LDA gives La3CoSn [#221] ((111) in-plane biaxial strain of -1.6%) a V/N of 27.5 Å3/atom.
PET-OMat-S (machine-learned potential) gives Cd2TeSe [P-4m2] a V/N of 33.1 Å3/atom.
In the lab, unstrained YC2 (I4/mmm) shows a volume of 13.95 Å³/atom (diffraction). HISS gives tetragonal YC2 [I4/mmm] (+1% uniaxial strain along [110]) a V/N of 13.9 Å3/atom.
LDA gives ordered Sn0.25Si0.75 [#8] a V/N of 22.9 Å3/atom.